[DFT (r2SCAN)] macedonite (lead titanium oxide), ruthenium at the lead position (Ru_Pb), sublattice concentration 1/8 (remark: doubtful): highest spin magnetic moment among all atomic sites = 1.441 μ_B
[r2SCAN+rVV10] CsCrSe2 (space group R-3m) (remark: doubtful: it includes the strain energy of another functional's geometry): E_form = -1.09 eV per atom
[MACE-MPA-0+D3(BJ) (machine-learned potential)] cubic perovskite BZO, yttrium at the barium position (Y_Ba), sublattice concentration 1/8 (remark: doubtful): energy of substitution = 0.25 eV
[r2SCAN+rVV10] NiAu4Ag(110) (space group P4/mmm), film 8.1 angstroms in thickness: work function φ = 5.02 eV
[hybrid DFT (HSE06)] half-Heusler ScNiBi (space group F-43m), (110) surface, 4.4 Å film: calculated band gap = 0.80 eV
[DFT (LDA)] Hf3S5Te (space group P31m), sheet, 4 layers (remark: doubtful): electron affinity (EA) = 5.29 eV
[hybrid DFT (HSE06)] BaAu5(10-10) (space group P6/mmm), film 16.0 angstroms in thickness: work function φ = 4.29 eV
[HSE06+D3] Ga8Te3Se5 (space group Cm), sheet, 2 layers (remark: doubtful): electron affinity (EA) = 4.00 eV
[HISS] lead sesquioxide(001) (space group Pnma), film 5.9 angstroms in thickness: calculated band gap = 2.81 eV
[HSE12] La3Li3Bi2Sb2 (space group I-4): calculated band gap = 0.81 eV
[optB88-vdW] SrAl (space group Cmcm), neutral carbon at an interstitial site (C_i), 32 atoms per supercell: density of states within about 0.4 eV of the Fermi energy = 0.671 states/eV per atom
[r2SCAN+SOC] TaPd3 (space group Pmmn): volume per atom = 15.2 A^3/atom; vs observed: TaPd3 (I4/mmm): volume = 15.01 Å³/atom (diffraction)
[hybrid DFT (HSE06)] Na2ThAg2Se4(001) (space group C2/m), film 6.9 angstroms in thickness: calculated band gap = 2.12 eV
[MACE-MPA-0 (machine-learned potential)] SrLiBiTe3 (space group P21/m): volume per atom = 33.6 A^3/atom
[DFT-PBEsol] Tl2WCl4Br2 (space group C2/m), neutral Br vacancy, 36-atom cell: density of states within about 0.4 eV of the Fermi energy = 0.796 states/eV per atom
[DFT-PBEsol] SrPt3Si2 (space group P63/mmc), gold at the platinum position (Au_Pt) (7-fold site), sublattice concentration 1/18: energy of substitution = 1.00 eV